Calculated properties

ordered SrBr0.25Cl1.75 in Pm; DFT-PBEsol; Hill-averaged shear modulus G_H: 10.50 GPa; E_VRH: 27.14 GPa; maximum zone-centre vibrational frequency of the computational cell: 210.6 1/cm; mixing energy relative to SrBr2 and SrCl2 in the Pnma structure: 4.645 meV atom⁻¹; Hill-averaged Poisson ratio: 0.292; polycrystalline longitudinal elastic wave velocity v_l: 3.381 km/s
LiYO2 in R-3m; DFT-HSE06; volume: 15 Å³/atom; vs observed: LiYO2 (P21/c): volume = 12.87 Å³/atom (diffraction)
Y2PdAg in P4/mmm, +2% biaxial strain in the (110) plane; r2SCAN+SOC; near-Fermi-level density of states (DOS, window half-width ≈ 0.2 eV): 0.721 states/eV per atom; average in-plane stress (σ_xx + σ_yy)/2 (tensile > 0): 2.120 GPa
Mo4Nb in R-3m; DFT-HSE06; incompressibility: 267 GPa
B2CTe in I-42d; MN12-L; electron effective mass: 0.26 m_e
SnCd4GeO8 in C2/m, (010) plane strained biaxially by +1%; HSE12; volume: 13 Å³/atom
CaGe in Cmcm, (001) plane strained biaxially by +3%; PBEsol+D3; near-Fermi-level density of states (DOS, window half-width ≈ 0.2 eV): 0.472 states/eV per atom; strain energy E_s: 13.59 meV atom⁻¹; average in-plane stress (σ_xx + σ_yy)/2 (tensile > 0): 3.031 GPa
Rh4Ru2Sc3Zr3 in I4/mmm; MACE-MPA-0 (machine-learned potential) (remark: without LO-TO splitting); highest Γ-point phonon frequency: 256 1/cm
ScPt2Ag in P4/mmm; WC+SOC (remark: doubtful); near-Fermi-level density of states (DOS, window half-width ≈ 0.2 eV): 0.325 states/eV per atom; ⟨v_F⟩: 3.673 10⁵ m/s
ZnCd3STe3 in P3m1; DFT-PBEsol; lowest Γ-point phonon frequency excluding acoustic modes (imaginary reported as negative): 24.21 1/cm
Rh3Pt in Pm-3m; PBEsol+DMFT; maximum PM-phase persistent d-shell moment: 0.158 Bohr magnetons; max. instantaneous d moment: 1.318 Bohr magnetons; mass enhancement m*/m: 1.200
Al4RuSc5 in P4/mmm; DFT-PBEsol; near-Fermi-level density of states (DOS, window half-width ≈ 0.2 eV): 0.388 states/eV per atom; Hill-averaged shear modulus G_H: 52.77 GPa; E_VRH: 133.2 GPa; elastic tensor component C11: 143.1 GPa; elastic tensor component C12: 70.53 GPa; elastic tensor component C13: 79.26 GPa
germania (GeO2) in I4/m; DFT-HSE06; calculated E_gap: 5.0 eV; vs observed: GeO2 (rutile, P42/mnm): band gap = 4.68 eV (10 K, optical absorption)
Ga2In3P2Sb3 in R3m; GAM; volume: 31 Å³/atom
L12 NbRu3 in Pm-3m, +2% uniaxial strain along [001]; DFT-HSE06; lowest Γ-point phonon frequency excluding acoustic modes (imaginary reported as negative): 126.0 1/cm
Hf2Zn2S5O in P1; MACE-MPA-0 (machine-learned potential); formation energy per atom: -1.4 eV per atom
AlCoSi in P21/m, under 3 GPa; DFT (LDA) (remark: without LO-TO splitting); highest Γ-point phonon frequency: 478 1/cm
TiGe in P21/m; DFT-r2SCAN; lattice parameter a: 3.619 angstrom; b: 3.691 angstrom; c lattice constant: 5.114 angstrom; crystal density: 6.263 g/cm^3; average nearest-neighbor distance: 2.560 angstrom; average nearest-neighbor distance around Ge (CN = 9): 2.658 angstrom; vs observed: TiGe (orthorhombic, Pmm2): density = 5.86 g/cm³
Ta5V in P4/mmm, -3% uniaxial strain along [110]; r2SCAN+D3(BJ)-ATM; near-Fermi-level density of states (DOS, window half-width ≈ 0.2 eV): 1.390 states/eV per atom; strain energy E_s: 7.979 meV atom⁻¹; uniaxial stress (tension positive): -4.882 GPa
MgCd2ZnTe4 in Pmm2; r2SCAN-L; formation energy per atom: -0.6 eV per atom
FeTa5 in P4/mmm; HSEsol; polycrystalline shear wave velocity: 2.006 km/s; Θ_D (elastic): 262.9 K
SnCuF6 in P-1, [010] axis strained uniaxially by -4.5%; CHGNet 0.3.0 (machine-learned potential) (remark: without LO-TO splitting); highest Γ-point phonon frequency: 511 1/cm
Cu2Ru4MoW in Amm2; DFT (LDA); near-Fermi-level density of states (DOS, window half-width ≈ 0.2 eV): 0.955 states/eV per atom
Na2Bi2O2SSe in P4mm; DFT-r2SCAN; electron effective mass: 0.26 m_e